* MoP$_{2}$ (space group No. 36): DFT (r2SCAN) a 3.162 Å, lattice parameter b 11.20 Å, c-axis length 5.000 Å, mass density 5.923 g cm⁻³, avg. NN distance r$_{NN}$ 2.267 Å, shortest interatomic distance involving Mo 2.482 Å [observed: a = 3.145, b = 11.184, c = 4.984 Å (X-ray powder diffraction, on the paper's own axes)]
* beta-KrF2 (space group P42/mnm): r2SCAN+D3(BJ) a 4.522 Å, mass density 3.406 g cm⁻³, avg. NN distance r$_{NN}$ 1.900 Å, shortest interatomic distance involving Kr 1.900 Å [observed: a = 4.585, c = 5.827 Å (193 K); KrF2 (tetragonal): density = 3.24 g/cm³ (298 K)]
* Rh$_{2}$MnS$_{4}$ (space group No. 227): DFT (r2SCAN) a 10.01 Å, mass density 5.149 g cm⁻³, avg. NN distance r$_{NN}$ 2.381 Å
* C$_{4}$H$_{5}$BrClN$_{3}$ (space group No. 2), +1.5% biaxial strain in the (001) plane: HSE06+D3 a 5.955 Å, lattice parameter b 7.427 Å, c-axis length 8.343 Å, mass density 2.011 g cm⁻³, avg. NN distance r$_{NN}$ 1.236 Å, d$_{min}$(Br–first shell) 1.869 Å
* In$_{2}$CaS$_{4}$ (space group No. 97): DFT (r2SCAN) a 7.310 Å, c-axis length 6.455 Å, mass density 3.832 g cm⁻³, avg. NN distance r$_{NN}$ 2.573 Å [observed: In2CaS4 (spinel, Fd-3m): density = 4.1 g/cm³]
* La4RhAg2In (space group R-3m): DFT (r2SCAN) a 5.388 Å, c-axis length 25.84 Å, mass density 7.583 g cm⁻³, avg. NN distance r$_{NN}$ 3.092 Å
* C$_{26}$H$_{12}$S$_{8}$ (space group No. 2): rVV10 a 5.995 Å, lattice parameter b 13.43 Å, c-axis length 15.22 Å, mass density 1.671 g cm⁻³, avg. NN distance r$_{NN}$ 1.293 Å [observed: a = 6.033, b = 13.627, c = 15.26 Å (single crystal, 113 K, single-crystal X-ray diffraction, on the paper's own axes)]
* Co$_{5}$Cr (space group No. 65): DFT (PBEsol) (remark: doubtful) a 3.449 Å, lattice parameter b 10.34 Å, c-axis length 3.459 Å, mass density 9.338 g cm⁻³, avg. NN distance r$_{NN}$ 2.430 Å, shortest interatomic distance involving Co 2.428 Å
* wurtzstannite ZnCu$_{2}$GeS$_{4}$, -0.8% uniaxial strain along [010]: DFT (r2SCAN) a 7.440 Å, lattice parameter b 6.427 Å, c-axis length 6.177 Å, mass density 4.422 g cm⁻³, avg. NN distance r$_{NN}$ 2.261 Å, d$_{min}$(Cu–first shell) 2.272 Å [observed: ZnCu2GeS4 (Pmn21): a = 7.509, b = 6.479, c = 6.192 Å (powder, on the paper's own axes); unstrained ZnCu2GeS4 (orthorhombic, Pmn21): density = 4.37 g/cm³]
* ZrNiCuSi2 (space group I-4m2): DFT (r2SCAN) a 3.739 Å, c-axis length 9.914 Å, mass density 6.461 g cm⁻³, avg. NN distance r$_{NN}$ 2.409 Å
* TiZrCr$_{2}$N$_{4}$ (space group No. 12), spins parallel: DFT (PBEsol) a 9.515 Å, lattice parameter b 3.058 Å, c-axis length 5.310 Å, mass density 6.543 g cm⁻³, avg. NN distance r$_{NN}$ 2.055 Å
* ZnNiLa$_{2}$O$_{6}$ (space group No. 148): DFT (r2SCAN) a 5.511 Å, c-axis length 13.15 Å, mass density 7.171 g cm⁻³, avg. NN distance r$_{NN}$ 2.008 Å
* Ga$_{2}$Mo (space group No. 180), +0.75% biaxial strain in the (0001) plane: DFT (r2SCAN) a 5.343 Å, c-axis length 13.17 Å, mass density 7.202 g cm⁻³, avg. NN distance r$_{NN}$ 2.666 Å, d$_{min}$(Ga–first shell) 2.646 Å, maximum first-shell bond length around gallium 3.153 Å
* MnTaSe3 (space group P21/m), at 2 GPa: rVV10 a 6.840 Å, lattice parameter b 3.426 Å, c-axis length 9.212 Å, mass density 7.709 g cm⁻³, avg. NN distance r$_{NN}$ 2.524 Å, d$_{min}$(Mn–first shell) 2.450 Å
* AsS$_{2}$ (space group No. 12), +1% uniaxial strain along [010]: HSE06+D3 a 12.31 Å, lattice parameter b 3.710 Å, c-axis length 6.797 Å, mass density 3.265 g cm⁻³, avg. NN distance r$_{NN}$ 2.161 Å, d$_{min}$(S–first shell) 2.050 Å
* Mo$_{2}$Zr$_{2}$CN$_{3}$ (space group No. 44): DFT (r2SCAN) a 3.021 Å, lattice parameter b 11.53 Å, c-axis length 5.252 Å, mass density 7.777 g cm⁻³, avg. NN distance r$_{NN}$ 2.192 Å, d$_{min}$(C–first shell) 2.119 Å
* C$_{7}$H$_{12}$Cl$_{6}$N$_{6}$O$_{6}$ (space group No. 5), at 1 GPa: r2SCAN+D3(BJ) a 16.77 Å, lattice parameter b 8.450 Å, c-axis length 5.845 Å, mass density 1.977 g cm⁻³, avg. NN distance r$_{NN}$ 1.236 Å, d$_{min}$(C–first shell) 1.237 Å [observed: C7H12Cl6N6O6 (C2): a = 17.865, b = 8.465, c = 6.117 Å (single crystal, 295 K, single-crystal X-ray diffraction, on the paper's own axes)]
* SiCl$_{2}$F$_{3}$I (space group No. 64): r2SCAN+D3(BJ) a 6.527 Å, lattice parameter b 8.260 Å, c-axis length 23.41 Å, mass density 2.978 g cm⁻³, avg. NN distance r$_{NN}$ 1.960 Å, d$_{min}$(Cl–first shell) 2.493 Å
* Al$_{6}$NiRh$_{3}$ (space group No. 38), at 8 GPa: DFT (r2SCAN) a 4.301 Å, lattice parameter b 4.300 Å, c-axis length 13.94 Å, mass density 6.819 g cm⁻³, avg. NN distance r$_{NN}$ 2.504 Å, d$_{min}$(Rh–first shell) 2.477 Å
* CaNiN (space group P4/mmm), -1.6% uniaxial strain along [001]: DFT (r2SCAN) a 3.575 Å, c-axis length 3.456 Å, mass density 4.239 g cm⁻³, avg. NN distance r$_{NN}$ 1.995 Å, d$_{min}$(Ca–first shell) 2.528 Å, maximum first-shell bond length around calcium 2.528 Å
* MoBiN$_{3}$ (space group No. 40), -2% uniaxial strain along [100]: hybrid DFT (HSE06) a 3.687 Å, lattice parameter b 14.49 Å, c-axis length 5.764 Å, mass density 7.483 g cm⁻³, avg. NN distance r$_{NN}$ 1.929 Å, d$_{min}$(N–first shell) 1.779 Å
* Ni$_{2}$Fe$_{2}$Cr$_{3}$ (space group No. 44), at 15 GPa: DFT (PBEsol) (remark: doubtful) a 2.348 Å, lattice parameter b 3.551 Å, c-axis length 17.01 Å, mass density 9.020 g cm⁻³, avg. NN distance r$_{NN}$ 2.348 Å, average nearest-neighbor distance at the 12-coordinate Cr site 2.440 Å
* LaTiNO2 (space group I212121), +1% biaxial strain in the (001) plane: DFT (r2SCAN) a 5.671 Å, lattice parameter b 5.688 Å, c-axis length 7.732 Å, mass density 6.199 g cm⁻³, avg. NN distance r$_{NN}$ 2.091 Å, d$_{min}$(N–first shell) 1.946 Å
* Co$_{3}$AlRu$_{3}$ (space group No. 160), -2.4% uniaxial strain along [0001]: DFT (PBEsol) (remark: not the ground state) a 2.647 Å, c-axis length 41.92 Å, mass density 9.928 g cm⁻³, avg. NN distance r$_{NN}$ 2.485 Å, d$_{min}$(Al–first shell) 2.571 Å, maximum first-shell bond length around aluminum 2.647 Å
* Sn$_{4}$AgAu$_{2}$ (space group No. 166), at 1.5 GPa: DFT (r2SCAN) a 4.521 Å, c-axis length 27.98 Å, mass density 9.824 g cm⁻³, avg. NN distance r$_{NN}$ 2.809 Å, d$_{min}$(Ag–first shell) 2.775 Å, maximum first-shell bond length around silver 2.930 Å
* C$_{6}$H$_{6}$AlIO$_{2}$ (space group No. 2): HSE06+D3 a 5.269 Å, lattice parameter b 7.722 Å, c-axis length 10.18 Å, mass density 2.203 g cm⁻³, avg. NN distance r$_{NN}$ 1.200 Å, d$_{min}$(Al–first shell) 1.704 Å
* In$_{2}$AgMnTe$_{4}$ (space group No. 121): DFT (PBEsol) a 6.486 Å, c-axis length 12.53 Å, mass density 5.689 g cm⁻³, avg. NN distance r$_{NN}$ 2.706 Å
* CoCuS$_{2}$ (space group No. 194): DFT (PBEsol) a 3.314 Å, c-axis length 13.05 Å, mass density 4.991 g cm⁻³, avg. NN distance r$_{NN}$ 2.158 Å
* CuPt$_{6}$Cr (space group No. 139): DFT (PBEsol) a 5.442 Å, c-axis length 7.689 Å, mass density 18.76 g cm⁻³, avg. NN distance r$_{NN}$ 2.720 Å
* GaFeMo (space group No. 44), spins 120° spiral: DFT (PBEsol) a 2.821 Å, lattice parameter b 2.824 Å, c-axis length 9.673 Å, mass density 9.546 g cm⁻³, avg. NN distance r$_{NN}$ 2.483 Å
* ZnCoSc (space group No. 74), +2% biaxial strain in the (100) plane: DFT (r2SCAN) a 4.916 Å, lattice parameter b 5.271 Å, c-axis length 6.905 Å, mass density 6.284 g cm⁻³, avg. NN distance r$_{NN}$ 2.602 Å, d$_{min}$(Co–first shell) 2.495 Å
* Zr$_{3}$Si$_{5}$C$_{8}$ (space group No. 156): DFT (r2SCAN) a 3.250 Å, c-axis length 21.93 Å, mass density 4.223 g cm⁻³, avg. NN distance r$_{NN}$ 1.944 Å